First-principles data

compound & space group & system & theory & remark & volume [Å³ per atom] & expt. \\
\hline
Cs2LiSbBr6 & Amm2 & - & DFT-PBE & - & 38 & - \\
silver gallium oxide (AgGaO2) & P3m1 & - & DFT (LDA) & - & 13 & AgGaO2 (Pna21): volume = 13.59 Å³/atom (293 K, diffraction) \\
RhCo7 & Fmmm & - & PET-OMat-S (machine-learned potential) & - & 11 & - \\
In3Ga2AlN6 & Cm & at p = 12 GPa & GFN1-xTB (tight binding) & - & 13 & - \\
SrMgSeTe & R3m & - & PET-OMat-S (machine-learned potential) & - & 29 & - \\
cubic BTO & - & uniaxially strained by -1.5% along [111] & DFT (LDA) & - & 12 & unstrained BaTiO3 (Pm-3m): volume = 12.86 Å³/atom (diffraction) \\
luzonite-type In0.75Ga0.25As & P-43m & uniaxially strained by -4.5% along [110] & DFT (LDA) & - & 26 & - \\
NbSi & Cmmm & - & PET-OMat-S (machine-learned potential) & - & 16 & - \\
Ti2Mo2Co5Ni & P4/mmm & - & SevenNet-0 (machine-learned potential) & - & 13 & - \\
WZrS4 & P-6m2 & -1.5% (0001) biaxial strain & GFN1-xTB (tight binding) & doubtful: it relaxed to a cell whose proportions differ from the given one's by over 8% & 19 & - \\
Sc3InAlN5 & Imm2 & +0.75% (001) biaxial strain & PET-OMat-S (machine-learned potential) & - & 11 & - \\
Hf3VN4 & Pm-3m & - & DFT-PBEsol & doubtful & 11 & - \\
SnZnSeTe & Pm & -3% (001) biaxial strain & PET-OMat-S (machine-learned potential) & - & 29 & - \\
Ba3Ti2SnO9 & Pmm2 & uniaxially strained by +0.8% along [100] & rigid-ion Morse (force field) & doubtful & 13 & - \\
LiRhIn2 & Fm-3m & - & DFT-PBE & - & 17 & - \\
Sc2Sb2S3Te3 & Cm & - & PET-OMat-S+D3(BJ) (machine-learned potential) & - & 27 & - \\
Ga4Al4P3As5 & Pm & - & DFT-PBEsol & - & 22 & - \\
TiSiC2 & P63mc & - & DFT-PBE & - & 12 & - \\
Hg2Cd2S3Se & P3m1 & -1.5% (11-20) biaxial strain & DFT (LDA) & - & 25 & - \\
ScGa2Al2N5 & R3m & at 10 GPa & PET-OMAD-S (machine-learned potential) & - & 11 & - \\
Sr2TiSnO6 & I4/m & uniaxially strained by -1.6% along [001] & DFT-PBEsol & - & 12 & - \\
Cd2ZnSSe2 & I-4m2 & - & Stillinger-Weber (force field) & - & 25 & - \\
ordered W0.75Mo0.25Se2 & P-6m2 & - & PBE+D3(BJ) & - & 20 & - \\
HfWO5 & I4mm & - & SevenNet-l3i5 (machine-learned potential) & - & 20 & - \\
wurtzite gallium phosphide & P6_3mc & -0.75% (0001) biaxial strain & DFT (r2SCAN) & - & 20 & unstrained GaP (F-43m): volume = 20.24 Å³/atom (diffraction) \\
Zn3SiO5 & P4/nmm & +1% (001) biaxial strain & PET-OMAD-S (machine-learned potential) & - & 11 & - \\
ordered Ba0.5Sr0.5F2 & R-3m & - & PW91 & - & 19 & - \\
zirconium disilicide (ZrSi2) & Fddd & - & PET-MAD-S 1.6 (machine-learned potential) & - & 17 & ZrSi2 (Cmcm): volume = 16.79 Å³/atom (diffraction) \\
enargite (Cu3AsS4) & - & +0.75% (001) biaxial strain & vdW-DF2 & - & 21 & unstrained Cu3AsS4 (Pmn21): volume = 18.27 Å³/atom (diffraction) \\
NbHfS3Te & P3m1 & at p = 0.5 GPa & r²SCAN+D3(BJ) & - & 22 & - \\
Fe2Ni & P-3m1 & -1.2% (0001) biaxial strain & EAM (force field) & - & 11 & - \\
Li2HgBi & F-43m & - & r²SCAN+SOC & - & 23 & - \\